## hexagonal MoSTe [P6₃mc, No. 186]
PBE+D3(BJ) results
a-axis lattice constant: 3.317 Å
cell length c: 12.76 Å
density: 6.983 g/cm^3
average nearest-neighbour interatomic distance: 2.515 Å

## hexagonal NiZr₂As₂ [P6₃/mmc, No. 194]
PBE results
ΔE_f: -1.03 eV per atom

## orthorhombic SrBaF₂Cl₂ [Imma, No. 74], uniaxially strained by -1% along [010]
r²SCAN+D4 results
hole eff. mass (directional harmonic avg.): 1.924 mₑ

## orthorhombic PdCo₃ [Imm2, No. 44], moments aligned ferromagnetically
TPSS results
total magnetic moment per atom: 1.38 μ_B/atom

## tetragonal GaLi₂PTe [P4/mmm, No. 123]
r2SCAN results
ΔE_f: -0.54 eV per atom

## VIrSi [F-43m]
r2SCAN results
density: 9.644 g/cm^3
average nearest-neighbour interatomic distance: 2.475 Å
a-axis lattice constant: 5.717 Å
mean bond length between the Ir site and its 8 nearest neighbours: 2.475 Å

## orthorhombic InBi₃N₄ [Pmmm, No. 47]
MACE-MPA-0 (machine-learned potential) results
mean atomic volume: 16.1 Å^3/atom

## CdZnSeTe [R3m]
MACE-MPA-0 (machine-learned potential) results
remark: without LO-TO splitting
top zone-centre optical mode: 186 cm⁻¹

## monoclinic ordered CuCl₀.₂₅I₀.₇₅ [Cm, No. 8]
PET-MAD-S 1.6 (machine-learned potential) results
wavenumber of the lowest-lying optical phonon at the Brillouin zone centre (negative if imaginary): 29.58 cm⁻¹

## tetragonal ordered Cd₀.₅Hg₀.₅I₂ [P4̄m2, No. 115]
PBE+D3(BJ) results
K_0: 14 GPa

## monoclinic Ga₆PAs₂Sb₃ [Pm, No. 6]
PBEsol results
remark: doubtful
θ_D from the mean sound velocity: 287.9 K

## TaCr2 [P63/mmc], -1.2% biaxial strain in the (11-20) plane
PBE results
perpendicular strain ε_⊥ along the (112̄0) normal: 1.211 %

## ZnY6SiN8 [Pm]
MACE-MPA-0+D3(BJ) (machine-learned potential) results
wavenumber of the lowest-lying optical phonon at the Brillouin zone centre (negative if imaginary): -166.3 cm⁻¹

## monoclinic ordered Mg₀.₅Zn₀.₅O [C2/c, No. 15]
SevenNet-l3i5+D3(BJ) (machine-learned potential) results
total-energy difference E − E(ordered C2/m): -0.098 meV per atom

## monoclinic VCoAg₂O₄ [P2/c, No. 13]
r2SCAN results
maximum local spin moment: 2.630 μ_B

## ScInN2 [P4/mmm], -1% uniaxial strain along [001]
LDA results
a-axis lattice constant: 3.196 Å
cell length c: 4.515 Å
density: 6.764 g/cm^3
average nearest-neighbour interatomic distance: 2.257 Å
shortest N–neighbor distance in the first coordination shell: 2.257 Å
largest N–ligand distance in the first coordination shell: 2.260 Å

## rhombohedral Pb₂ZrTiO₆ (PZT 50/50) [R3m, No. 160]
PBE results
wavenumber of the lowest-lying optical phonon at the Brillouin zone centre (negative if imaginary): -45.70 cm⁻¹
average electronic part of the relative permittivity: 6.683
n_avg (long-wavelength limit, mean over directions): 2.585
birefringence Δn (n_e − n_o): -0.115
experimental value: PbZr0.5Ti0.5O3 (alloy, P4mm): refractive index = 2.54 (film, ellipsometry at 633 nm); PbZr0.5Ti0.5O3 (perovskite, P4mm): electronic permittivity = 5.64 (film, spectroscopic ellipsometry)

## monoclinic RuTiW₂O₈ [P2/m, No. 10], +1% (001) biaxial strain
r2SCAN results
DOS within ~0.4 eV of E_F: 0.419 states/eV per atom

## CoNiSi [P3m1], on the lattice of PtNiSi
PBE results
DOS within ~0.2 eV of E_F: 0.903 states/eV per atom
spin polarization P close to the Fermi level: -39.13 %
maximum local spin moment: 0.988 μ_B
Drude plasma energy ħω_p averaged over directions: 3.694 eV
ω_p (basal plane): 3.826 eV
bare c-axis plasma frequency ω_p,c: 3.416 eV

## orthorhombic AlIn₂P₂As [Imm2, No. 44], with the lattice vectors of In₂GaP₂As
PBEsol results
theoretical band-gap energy: 0.99 eV

## MgCd [Fd-3m], on the lattice of LiCd
PBE results
wavenumber of the lowest-lying optical phonon at the Brillouin zone centre (negative if imaginary): 128.4 cm⁻¹

## Ag6CSe [P-6m2]
PBE results
mean atomic volume: 18.3 Å^3/atom

## Nb3Mo3Al2 [R32], +2% biaxial strain in the (0001) plane
rSCAN results
DOS within ~0.2 eV of E_F: 0.868 states/eV per atom

## rhombohedral ordered Si₀.₅Ge₀.₂₅Sn₀.₂₅ [R3m, No. 160], uniaxially strained by +0.5% along [0001]
GFN1-xTB (tight binding) results
energy relative to the unstrained structure: 0.220 meV per atom
applied uniaxial stress (σ > 0 for tension): 0.561 GPa

## CuTa3O8 [Pmmn]
SevenNet-l3i5 (machine-learned potential) results
mean atomic volume: 13.7 Å^3/atom

## orthorhombic Bi₂CuAg [Immm, No. 71]
MACE-MPA-0 (machine-learned potential) results
remark: without LO-TO splitting
top zone-centre optical mode: 152 cm⁻¹

## Pb2Zn2TeSe3 [Fmm2]
PBE results
electron effective mass: 0.28 mₑ

## SnS2 [Fd-3m], +1.5% biaxial strain in the (001) plane
PBE results
mean atomic volume: 24.8 Å^3/atom

## monoclinic Ti₂ScHfSi₄ [Pm, No. 6]
PBEsol results
DOS within ~0.2 eV of E_F: 0.468 states/eV per atom

## trigonal ordered Sn₀.₅Si₀.₅C [P3m1, No. 156], P3m1-ordered, unlike-pair fraction 25%
PBE results
density: 5.301 g/cm^3
average nearest-neighbour interatomic distance: 1.985 Å
a-axis lattice constant: 3.347 Å
cell length c: 22.06 Å

## CdZnSe2 [P3m1]
PET-MAD-S 1.6 (machine-learned potential) results
mean atomic volume: 25.7 Å^3/atom

## tetragonal CdSiBi₂ [P4̄m2, No. 115]
PET-MAD-S 1.6 (machine-learned potential) results
mean atomic volume: 28.7 Å^3/atom